Computed values

Q: What does PBE+D3 give for rhombohedral perovskite caesium germanium chloride?
A: The volume is 31.2 Å³/atom.

Q: What does PBE give for manganese thiophosphate (MnPS₃) (C2/m, No. 12)?
A: The formation energy is -0.40 eV/atom.

Q: What does AM05 give for CeRu₂Si₂ (I4/mmm, No. 139)?
A: The magnetic moment is 0.00 μB/atom.

Task: estimate the BEEF-vdW result for Na₃VB₆O₁₃ (P2₁2₁2₁, No. 19) (remark: it relaxed far from the starting structure).
Answer: lattice constant a 7.773 Å, lattice constant b 10.348 Å and lattice constant c 12.845 Å
In the lab, it shows a = 7.736, b = 10.188, c = 12.57 Å (273 K, diffraction, on the paper's own axes).

Q: What does vdW-DF3-opt2 give for demicheleite-(I) (BiSI) (Pnma)?
A: The calculated least direct gap is 1.64 eV.
Measurements on it find a smallest direct gap of 1.63 eV (room-temperature photoluminescence peak).

Task: estimate the SCAN result for tellurium(IV) iodide (TeI₄) (I4₁/amd, No. 141).
Answer: lattice constant a 17.204 Å and lattice constant c 11.971 Å
Measurements on TeI4 (I41/amd) find a = 16.12, c = 11.2 Å (tetragonal, X-ray diffraction).

Task: estimate the revPBE+D3 result for ErPO4 (I41/amd) (remark: the highest polar mode's).
Answer: TO phonon at Γ 1032 cm⁻¹

Task: estimate the PBEsol result for lawrencite (FeCl2) (R-3m).
Answer: spin moment of Fe 3.39 μB
As measured, FeCl2 (R-3m) has an ordered moment of 4.4 μB (hexagonal, for Fe, neutron diffraction).

Q: What does r2SCAN+D3 give for rhombohedral elemental sulfur (R-3, No. 148)?
A: The longitudinal speed of sound is 3.28 km/s, the transverse speed of sound is 1.97 km/s and the Debye temperature is 220 K.
Measurements on S (α, orthorhombic, Fddd) find a Debye temperature of 527 K (298 K).

Q: What does r2SCAN+rVV10 give for LaRh (Cmcm, No. 63)?
A: The volume is 23.2 Å³/atom.

Task: estimate the LDA result for CrB-type scandium monosilicide.
Answer: volume 17.2 Å³/atom

Q: What does HSE06 give for gadolinium dicarbide (GdC₂) (I4/mmm, No. 139)?
A: The spin moment of Gd is 6.96 μB.

Q: What does r2SCAN+D4 give for cristobalite-type boron orthophosphate (I-4, No. 82)?
A: The lattice constant a is 4.320 Å and the lattice constant c is 6.654 Å.
Experimentally, it has a = 4.341, c = 6.653 Å (H0_7).

Q: What does B3LYP give for Ti3O5(OH)2 (C2/m) (on the r2SCAN+rVV10 structure)?
A: The calculated band gap is 5.03 eV.
When Ti3O5(OH)2 (layered trititanate, C2/m) is measured, the band gap is 3.65 eV (nanostructure, UV-vis diffuse reflectance).

Q: What does PBE0 give for kamiokite (Fe₂Mo₃O₈)?
A: The spin moment of Fe is 3.46 μB and the spin moment of Mo is 0.01 μB.
Measurements on it find an ordered moment of 4.6 μB (for Fe, 4.2 K, neutron powder diffraction).

Task: estimate the revPBE result for argyrodite-type Ag₈SiS₆ (Pna2₁, No. 33) (remark: it relaxed far from the starting structure).
Answer: volume 21.6 Å³/atom
As measured, it has a volume of 19.59 Å³/atom (diffraction).

Task: estimate the vdW-DF3-opt2 result for Heusler Ru2MnGa (Fm-3m).
Answer: formation energy -0.22 eV/atom

Q: What does revPBE+D3 give for full-Heusler Ni₂HfSn?
A: The volume is 14.9 Å³/atom.
In experiments on it, the volume is 15.19 Å³/atom (diffraction).

Task: estimate the HSE06+D3 result for Co3Sn2S2 (R-3m).
Answer: Debye temperature 389 K

Task: estimate the vdW-DF-cx result for hexagonal terbium indate (P6₃cm, No. 185).
Answer: formation energy -2.69 eV/atom

Task: estimate the PBE+U result for CoBr2 (P-3m1) (remark: from a calculation that gave no moduli).
Answer: elastic constant C11 52.5 GPa, elastic constant C12 17.0 GPa, elastic constant C13 0.6 GPa, elastic constant C33 1.7 GPa, elastic constant C44 0.2 GPa and elastic constant C66 17.8 GPa

Q: What does r2SCAN give for ScAg2 (I4/mmm)?
A: The volume is 18.6 Å³/atom.

Q: What does HSE06 give for TiNiSb (F-43m, No. 216)?
A: The calculated band gap is 0.00 eV.

Task: estimate the r2SCAN-L result for CsBi3Se5 (Pnma).
Answer: lattice constant a 22.896 Å, lattice constant b 4.188 Å and lattice constant c 12.506 Å
Measurements on it find a = 22.74, b = 4.171, c = 12.472 Å (293 K, diffraction, on the paper's own axes).

Q: What does optB88-vdW give for Fe₃Al₂Si₃O₁₂ (Ia-3d, No. 230)?
A: The formation energy is -2.46 eV/atom.
As measured, it has a formation enthalpy of -5264.7 kJ/mol (almandine, 298 K).

Task: estimate the r2SCAN result for Tl₃CuNb₂Se₁₂ (P2₁/c, No. 14).
Answer: formation energy -0.54 eV/atom

Task: estimate the AM05 result for BIBO (BIBO) (remark: it relaxed far from the starting structure).
Answer: lattice constant a 6.853 Å, lattice constant b 5.524 Å, lattice constant c 6.642 Å and cell angle β 104.98 degrees
When it is measured, a = 7.116, b = 4.993, c = 6.508 Å (monoclinic, crystal structure from earlier work, on the paper's own axes).

Task: estimate the HSE06 result for Sc₅Pb₃ (P6₃/mcm, No. 193).
Answer: volume 24.1 Å³/atom
As measured, it has a volume of 23.90 Å³/atom (diffraction).

Task: estimate the BEEF-vdW result for LaCu₂ (P6/mmm, No. 191).
Answer: volume 21.5 Å³/atom
In experiments on it, the volume is 20.81 Å³/atom (diffraction).

Q: What does vdW-DF3-opt2 give for Cr5Si3 (I4/mcm)?
A: The magnetic moment is 0.00 μB/atom.

Task: estimate the HSE06 result for Be₄Si₂O₇(OH)₂ (Cmc2₁, No. 36).
Answer: lattice constant a 8.722 Å, lattice constant b 15.313 Å and lattice constant c 4.572 Å
As measured, it has a = 8.713, b = 15.268, c = 4.568 Å (diffraction, on the paper's own axes).

Task: estimate the rev-vdW-DF2 result for magnesite (MgCO3) (R-3c).
Answer: bulk modulus 110 GPa
Measurements on it find a bulk modulus of 112 GPa (magnesite, isothermal).